Computed values

Q: What does SevenNet-0 (machine-learned potential) give for Fe₃Nb (Pm3̄m, cubic)?
A: The atomic volume is 12.9 A^3/atom.

Task: estimate the GGA-PBEsol result for ordered LaIn₀.₅Ga₀.₅ (Fm3̄m, cubic).
Answer: atomic volume 27.7 A^3/atom

Task: estimate the r²SCAN result for ZnMoNbTi (P4mm, tetragonal).
Answer: atomic volume 16.0 A^3/atom

Q: What does MACE-MPA-0 (machine-learned potential) give for monoclinic NbGdO₄?
A: The atomic volume is 13.2 A^3/atom.

Task: estimate the MACE-MPA-0 (machine-learned potential) result for Cd₂MgS₂Se (Cm, monoclinic).
Answer: atomic volume 26.5 A^3/atom

Task: estimate the MACE-MPA-0 (machine-learned potential) result for Hf4Zr2C3O2 (C2).
Answer: atomic volume 13.4 A^3/atom

Q: What does HSE12s give for CoIrMnSi (Imm2, orthorhombic)?
A: The atomic volume is 12.8 A^3/atom.

Q: What does r²SCAN give for In5Sn (R32) (remark: doubtful: it relaxed to a cell whose proportions differ from the given one's by over 8%)?
A: The atomic volume is 26.7 A^3/atom.

Q: What does rev-vdW-DF2 give for GaInTe₃ (Cmc2₁, orthorhombic)?
A: The atomic volume is 32.4 A^3/atom.

Task: estimate the PET-OMAD-S (machine-learned potential) result for B₅N₄P (I4̄, tetragonal).
Answer: atomic volume 7.0 A^3/atom

Q: What does GGA-PBEsol give for Sc₄S₄Se (P1̄, triclinic)?
A: The atomic volume is 19.5 A^3/atom.

Q: What does GGA-PBEsol give for Pd₅V (Cmmm, orthorhombic)?
A: The atomic volume is 14.2 A^3/atom.

Task: estimate the PET-OMat-S (machine-learned potential) result for Ni₆PdPt₅ (Immm, orthorhombic).
Answer: atomic volume 13.3 A^3/atom

Q: What does GGA-PBEsol give for B1 PuS?
A: The atomic volume is 20.8 A^3/atom.
Measurements on it find a volume of 21.14 Å³/atom (diffraction).

Q: What does revPBE0 give for MgCs₂BrCl₃ (Immm, orthorhombic)?
A: The atomic volume is 35.4 A^3/atom.

Q: What does r²SCAN give for Y2FeGa6 (Fm-3m)?
A: The atomic volume is 18.1 A^3/atom.

Q: What does GGA-PBEsol give for AlB₃PAs₃ (Pm, monoclinic)?
A: The atomic volume is 15.2 A^3/atom.

Task: estimate the PET-OMAD-S (machine-learned potential) result for Ca4Ag2BiSbS8 (C2/m).
Answer: atomic volume 21.8 A^3/atom

Task: estimate the PET-OMat-S (machine-learned potential) result for PbPd₂Ce₂ (P4/mbm, tetragonal).
Answer: atomic volume 23.9 A^3/atom
Experiment gives it a volume of 24.20 Å³/atom (diffraction).

Task: estimate the r²SCAN result for CdCuCsSeS (C2/m, monoclinic).
Answer: atomic volume 28.8 A^3/atom

Task: estimate the GGA-PBEsol result for Zr8NbMoGa6 (I-42m).
Answer: atomic volume 18.5 A^3/atom

Task: estimate the SevenNet-l3i5 (machine-learned potential) result for RuZrSi (P2₁/m, monoclinic) (remark: doubtful: it relaxed to a cell whose proportions differ from the given one's by over 8%).
Answer: atomic volume 16.4 A^3/atom
Experiment gives RuZrSi (P-62m) a volume of 15.78 Å³/atom (diffraction).

Task: estimate the PET-MAD-S 1.6 (machine-learned potential) result for MgTiTa (P4/nmm) (remark: doubtful: it relaxed to a cell whose proportions differ from the given one's by over 8%).
Answer: atomic volume 19.2 A^3/atom

Task: estimate the GGA-PBEsol result for ordered Ga₀.₇₅Al₀.₂₅N (R3m, rhombohedral).
Answer: atomic volume 11.2 A^3/atom

Q: What does PET-OMat-S (machine-learned potential) give for TbTi2Ga4 (I4/mmm)?
A: The atomic volume is 17.9 A^3/atom.

Q: What does GGA-PBEsol give for Pb₄Na₂Rb₂Sb₃As (Cm, monoclinic)?
A: The atomic volume is 34.6 A^3/atom.

Task: estimate the r²SCAN result for MgHgZnTe3 (Imm2).
Answer: atomic volume 32.5 A^3/atom

Task: estimate the GGA-PBEsol result for Sr2Ag6Sn (P-3m1).
Answer: atomic volume 22.2 A^3/atom

Q: What does HSE give for Hf2SnGeO8 (I-4m2)?
A: The atomic volume is 12.2 A^3/atom.

Q: What does GGA-PBEsol give for TiHfSiGe (P2₁/m, monoclinic)?
A: The atomic volume is 16.2 A^3/atom.

Task: estimate the GGA-PBEsol result for ZnAg₄Ba (P6̄m2, hexagonal).
Answer: atomic volume 21.3 A^3/atom

Task: estimate the r²SCAN result for AlRu₄Ta₃ (P4/mmm, tetragonal).
Answer: atomic volume 15.2 A^3/atom